| Crystal | Symmetry | System | Functional | Remark | Computed energy gap [eV] | measured |
|---|---|---|---|---|---|---|
| antifluorite beryllium carbide | - | - | PBEsol | - | 1.06 | - |
| Hg2STe | P3m1 | +1% equibiaxial strain in (0001) | HSE06 | - | 0.00 | - |
| hexagonal boron nitride | - | applied [1-100]–[11-20] shear of +3.38% | GW (G0W0@PBE) | - | 5.06 | unstrained BN (h-BN, P63/mmc): band gap = 5.9 eV (approximate) |
| NiZn2O3 | P-3m1 | same cell size and shape as Mn2NiO3 | HSEsol | - | 2.52 | - |
| MoWSe2Te2 | P-6m2 | biaxially strained by +2.4% in the (0001) plane, cell otherwise fixed | r2SCAN+rVV10 | - | 0.20 | - |
| Zn3MgS4 | P-43m | -0.5% equibiaxial strain in (111) | HSE06@PBE | - | 3.38 | Zn0.75Mg0.25S (alloy, P63mc): band gap = 3.95 eV (film, 300 K, optical transmission) |
| HgAsSe3 | C2/m | - | vdW-DF-cx | doubtful | 0.00 | - |
| LaAuGe | P63mc | - | PBE | - | 0.00 | - |
| FeCrAs2 | P-3m1 | - | PBEsol | - | 0.00 | - |
| CoAgAl2 | P4/mmm | -1.2% biaxial strain in the (001) plane | PBE | - | 0.00 | - |
| calcite-type AlBO3 | R-3c | -1.5% biaxial strain in the (0001) plane | RPBE | - | 6.06 | - |
| Co3W | Pmmm | FM ordering | PBE | - | 0.00 | - |
| SnGe2SiO8 | Imm2 | under 4 GPa pressure | HSE06@PBE | - | 3.93 | - |
| Zn3Cd4MgO8 | Pm | -1.2% [001] uniaxial strain | HSE06@PBE | - | 1.81 | - |
| PdNi3 | C2/m | +2.4% uniaxial strain along [001], other dimensions held | PBE | - | 0.00 | - |
| AlGaNP | P3m1 | -2% equibiaxial strain in (10-10) | HSE06 | doubtful: the step to a band edge, which was taken from another method's bands, may not hold here | 0.00 | - |
| cubic MnZrF6 | Fm-3m | - | RPBE | - | 3.09 | - |
| WTeO6 | R-3 | - | GLLB-SC | - | 3.14 | - |
| FeLiS2O8 | C2/m | - | PBEsol | doubtful | 0.68 | - |
| O3-potassium chromium disulfide | - | - | HSE06 | - | 2.61 | - |
| Si3As4 | P-43m | same cell size and shape as Ge3As4 | PBE0 | - | 1.87 | - |
| AlGaPAs | P3m1 | - | GLLB-SC | - | 2.00 | - |
| CsRbPtCl6 | F-43m | at 4 GPa | PBEsol | - | 1.50 | - |
| GaAl2BAs4 | P3m1 | - | vdW-DF2 | - | 0.21 | - |